Formula, Space group, System, Functional, Remark, Result, lab value
Fe3NiN4, "P-43m, cubic", -, AM05, -, calculated band gap 0.0 eV, -
FeTi2Si2, "Immm, orthorhombic", -, SevenNet-0 (machine-learned potential), -, formation energy -0.8 eV/atom, -
Rb2PdPtO4, C2, C2 order, SevenNet-0 (machine-learned potential), -, volume 23 Å³/atom, -
Pd5Si2, "C2/c, monoclinic", -, MACE-MPA-0 (machine-learned potential), -, shear modulus (Hill average) 32.53 GPa; Young's modulus (Hill average) 90.64 GPa; Poisson's ratio (Hill average) 0.393; longitudinal speed of sound in a polycrystal 4.450 km/s; transverse speed of sound in a polycrystal 1.868 km/s; elastic Debye temperature 255.2 K, -
CsFeSb, "P4/nmm, tetragonal", -, HSE06, -, net magnetic moment 0.0 μB/atom, -
V2GaS4, I41/amd, -, PET-OMat-S (machine-learned potential), without LO-TO splitting, highest zone-center phonon frequency 341 cm-1, -
EuHg, "R-3m, rhombohedral", -, PBEsol+SOC, -, net magnetic moment 3.6 μB/atom, -
Ga7AlSe5S3, "P3m1, trigonal", at 3 GPa, r2SCAN+D3(BJ), -, volume 22 Å³/atom, -
TiAl7, "Fm-3m, cubic", -, PBEsol, -, bulk modulus 95 GPa, -
HfTiP, "P-62m, hexagonal", -, rMS-RPBEl, -, formation energy -1.1 eV/atom, -
MnFeSe2, P-4m2, -1.5% uniaxial strain along [001], PBEsol+SOC, -, calculated band gap 0.0 eV, -
PbVS3, Cmc21, spins alternating (100) planes, PBEsol, -, density 5.261 g/cm³; mean distance to the nearest neighbour 2.350 Å, -
Ca2MgSO6, "Fm-3m, cubic", -, SevenNet-0 (machine-learned potential), -, volume 10 Å³/atom, -
Mn2Ru4SiGe, "P4/mmm, tetragonal", on the lattice of Mn2Co4SiGe, SevenNet-0 (machine-learned potential), -, shear modulus (Hill average) 82.36 GPa; Young's modulus (Hill average) 232.7 GPa; elastic constant C11 570.5 GPa; elastic constant C12 351.8 GPa; elastic constant C13 414.5 GPa; elastic constant C33 510.7 GPa, -
ZnGa2S4, P-3m1, at 4 GPa, r2SCAN+D3(BJ), -, hole mass (harmonic mean over directions) 0.568 m_e, -
VCd3, Pm-3m, on the lattice of NbCd3, PBEsol, -, net magnetic moment 0.4 μB/atom, -
TiNb5Ga2C2, Amm2, -, PBEsol, -, bulk modulus 201 GPa, -
Hf3NbCN3, "Amm2, orthorhombic", -1.5% biaxial strain in the (001) plane, LDA, -, density of states within about 0.2 eV of the Fermi level 0.289 states/eV per atom, -
In3TiSn2N2, "P3m1, trigonal", -, r2SCAN, -, volume 20 Å³/atom, -
C8H18N2Te4, "C2/m, monoclinic", -, r2SCAN+D3(BJ), -, hole mass (harmonic mean over directions) 1.098 m_e, -
ZnPo, F-43m, -, PET-MAD-S 1.6 (machine-learned potential), -, volume 32 Å³/atom, volume = 31.39 Å³/atom (diffraction)
Zr2PtS6, P-3m1, -, TASK, -, hole mass (harmonic mean over directions) 1.066 m_e, -
Hf2PdNi3Al2, "P3m1, trigonal", -1.5% uniaxial strain along [11-20], MACE-MPA-0 (machine-learned potential), -, "energy relative to the unstrained cell 1.875 meV/atom; uniaxial stress, positive in tension -2.615 GPa", -
ScTaMoIr, F-43m, on the lattice of TiTaMoIr, HSE06, -, density of states within about 0.2 eV of the Fermi level 0.786 states/eV per atom; mean Fermi velocity 3.936 10⁵ m/s; shear modulus (Hill average) 113.5 GPa; Young's modulus (Hill average) 298.0 GPa; elastic constant C11 456.2 GPa; elastic constant C12 170.4 GPa, -